{"formula": "zinc diphosphide", "sg": "Pna2_1, #33", "case": "at a pressure of 5 GPa", "xc": "PBEsol", "volume [Å³ per atom]": 18.3, "experiment": "ZnP2 (P41212) at ambient pressure: volume = 19.99 Å³/atom (diffraction)"}
{"formula": "double perovskite Sr2CoNbO6", "sg": "Fm-3m, #225", "xc": "HSE06", "volume [Å³ per atom]": 11.6}
{"formula": "CaAuBi", "sg": "P6_3mc, #186", "case": "-1.5% (0001) biaxial strain", "xc": "optB86b-vdW", "volume [Å³ per atom]": 25.5, "experiment": "unstrained CaAuBi (F-43m): volume = 26.80 Å³/atom (diffraction)"}
{"formula": "VMn2Si", "sg": "P4/mmm", "case": "+1.5% biaxial strain in the (001) plane", "xc": "CHGNet 0.3.0 (machine-learned potential)", "remark": "doubtful: it relaxed to a cell whose proportions differ from the given one's by over 8%", "volume [Å³ per atom]": 11.5}
{"formula": "ordered SnSe0.5Te0.5", "sg": "Cm, #8", "case": "ε_[100] = +1%, uniaxial", "xc": "r²SCAN+rVV10", "volume [Å³ per atom]": 30.2}
{"formula": "Fe14AlPb", "sg": "Cmmm, #65", "xc": "HSE06", "remark": "doubtful: the cell isn't fully relaxed", "volume [Å³ per atom]": 13.5}
{"formula": "ordered CdS0.4Se0.6", "sg": "I4/mmm, #139", "xc": "PET-OMat-S (machine-learned potential)", "volume [Å³ per atom]": 22.6}
{"formula": "ZnSbAs", "sg": "P3m1, #156", "xc": "r2SCAN", "volume [Å³ per atom]": 21.6}
{"formula": "Fe2CoPt3", "sg": "Cmmm", "xc": "EAM (force field)", "volume [Å³ per atom]": 12.8}
{"formula": "Ruddlesden–Popper SRO327", "sg": "I4/mmm, #139", "xc": "PBEsol", "volume [Å³ per atom]": 12.8, "experiment": "volume = 12.96 Å³/atom (diffraction)"}
{"formula": "C2H6Zn", "sg": "P2_1/c, #14", "case": "at a pressure of 2 GPa", "xc": "r²SCAN+D4", "volume [Å³ per atom]": 8.1}
{"formula": "Ni2AgSn", "sg": "Ama2, #40", "xc": "HSE06", "volume [Å³ per atom]": 14.6}